With r²SCAN+rVV10, we obtain for K1 La1 O6 Sn2 in I-42m, #121 (under biaxial strain of +2% in the (001) plane, other dimensions fixed) a calculated Eg of 1.95 eV. Calculations on MoBiF6 in R-3 with PBEsol yield an average volume per atom of 16.7 Å^3/atom. Experiment gives Ni1 Ti1 (phase not stated) a band gap of 0 eV (metallic, no gap). Calculations on Ni1 Ti1 in P31m, #157 with TASK yield a calculated Eg of 0.00 eV. With HSE06, we obtain for Cu1 Ge1 S3 Y1 in P21/m, #11 (lattice parameters set to YCuSnS3 values) a calculated Eg^dir of 2.103 eV. Calculations on Ga1 Hf1 Ni1 in P-62m, #189 (+2% strain applied along the [0001] axis) with WC yield a D(E) averaged from about 0.2 eV below to about 0.2 eV above EF of 0.395 states/eV per atom. With PBEsol, we obtain for Cd1 Hg1 S1 Se1 in Pmm2, #25 a mass per unit volume of 6.552 g/cm3, an average distance from each atom to its closest neighbor of 2.580 Å, an a of 4.239 Å, a unit-cell edge length b of 4.242 Å, a c of 11.95 Å and a mean Hg-site bond distance (CN = 4) of 2.582 Å. With PBEsol, we obtain for Au2 K1 P1 in I-42d, #122 a ΔEf of -0.32 eV atom⁻¹. Calculations on Ca1 Hf1 O6 Pb2 in P4mm, #99 with r2SCAN yield a ΔEf of -2.32 eV atom⁻¹. Calculations on As3 P1 Ru2 in Pm, #6 ((001) biaxial strain, ε = -2.4%) with HSE06 yield an a of 5.198 Å, a unit-cell edge length b of 2.867 Å, a c of 6.159 Å, a mass per unit volume of 8.285 g/cm3, an average distance from each atom to its closest neighbor of 2.356 Å and a shortest As nearest-neighbour distance of 2.361 Å. With LDA, we obtain for Ag5 Ti1 in Cmmm, #65 (lattice parameters set to MnAg5 values) a calculated Eg of 0.00 eV. Calculations on Nb4 Zn3 in P6/mmm, #191 with HSE06 yield a D(E) averaged from about 0.2 eV below to about 0.2 eV above EF of 0.316 states/eV per atom, a Voigt–Reuss–Hill shear modulus of 109.0 GPa, a Young's modulus (Voigt–Reuss–Hill average) of 268.4 GPa, an elastic constant C11 of 330.8 GPa, an elastic constant C12 of 78.52 GPa and an elastic constant C13 of 86.45 GPa. Experimentally, unstrained CsPbBr3 (Pnma) has a hole mass of 0.26 m_e (angle-resolved photoelectron spectroscopy). With HSE06, we obtain for β-CsPbBr3 ((001) biaxial strain, ε = -1.2%) a calculated Eg^dir of 2.447 eV, a mh* (harmonic average over directions) of 0.235 m_0, a strain energy per atom of 1.388 meV per atom and an average in-plane stress (σxx + σyy)/2 (tensile > 0) of -0.419 GPa. Calculations on Br5 Cl1 Ge1 Rb2 in I4mm, #107 with r2SCAN yield a ΔEf of -1.42 eV atom⁻¹. Calculations on Ca1 Ni1 O2 in P4/mmm, #123 with MACE-MPA-0 (machine-learned potential) yield an average volume per atom of 12.1 Å^3/atom. With PBEsol, we obtain for Br1 I1 K2 in P4/mmm, #123 a static dielectric constant κ of 6.3. With MACE-MPA-0 (machine-learned potential), we obtain for CuScSeTe in R3m (-1.5% uniaxial strain along [11-20]) a strain energy per atom of 0.653 meV per atom and an applied uniaxial stress (σ > 0 for tension) of -0.502 GPa. Calculations on As1 Bi1 Cd2 Cs2 in P4mm, #99 with PET-OMAD-S (machine-learned potential) yield an average volume per atom of 33.7 Å^3/atom. Calculations on Ir2 La1 Zn2 in I4/mmm, #139 with PBEsol yield a min. optical phonon freq. at Γ (imag. as negative) of 29.48 cm-1. Calculations on ZrNi2Ge in P63/mmc (+1.6% biaxial strain in the (0001) plane) with PBEsol yield an average volume per atom of 14.3 Å^3/atom. Calculations on Co4 N1 Ni4 in I4/mmm, #139 (+3.6% axial strain along [001] at fixed cross-section) with MS1 yield a calculated Eg of 0.00 eV. Calculations on Ag1 Au2 Co1 In2 in R3m, #160 (lattice parameters set to PdAu2AgIn2 values) with r2SCAN yield an average distance from each atom to its closest neighbor of 2.730 Å and a mean Co-site bond distance (CN = 7) of 2.800 Å. Calculations on Hf4C2AsS in P-6m2 with revTPSS yield a ΔEf of -1.31 eV atom⁻¹. With HISS+SOC, we obtain for Si1 Sn2 Ti3 Zr3 in P-62m, #189 an average volume per atom of 19.5 Å^3/atom. Calculations on TbAgS2 in R-3m with PBEsol yield a calculated Eg of 0.00 eV. With r2SCAN, we obtain for Ge7 Si1 in P-4m2, #115 (3 GPa) an a of 3.943 Å, a c of 11.13 Å, a mass per unit volume of 5.151 g/cm3, an average distance from each atom to its closest neighbor of 2.407 Å, a shortest Ge nearest-neighbour distance of 2.386 Å and a largest Ge–ligand distance in the first coordination shell of 2.424 Å. With r2SCAN, we obtain for C1 Ge5 Si5 Zr1 in P3m1, #156 a D(E) averaged from about 0.4 eV below to about 0.4 eV above EF of 0.387 states/eV per atom. Calculations on Mo4HfSiN2 in P-6m2 with r²SCAN+rVV10 yield a ΔEf of -0.16 eV atom⁻¹. Calculations on GeSi8C in R3m with HSE06 yield an average volume per atom of 18.4 Å^3/atom. With r2SCAN, we obtain for Al2 Co2 Fe1 Pt1 Ti2 in P-4m2, #115 (remark: doubtful; without LO-TO splitting) a highest-frequency Γ mode without LO–TO splitting of 389 cm-1. Calculations on Ge2 Ni1 Si2 V3 in Pmm2, #25 with MACE-MPA-0 (machine-learned potential) yield a ΔEf of -0.21 eV atom⁻¹. Calculations on Zr2S3Se in Fmm2 (at 12 GPa) with GFN1-xTB (tight binding) yield an average volume per atom of 17.1 Å^3/atom. Calculations on GaAl3P4 in Pmm2 with PBEsol yield an average volume per atom of 20.4 Å^3/atom.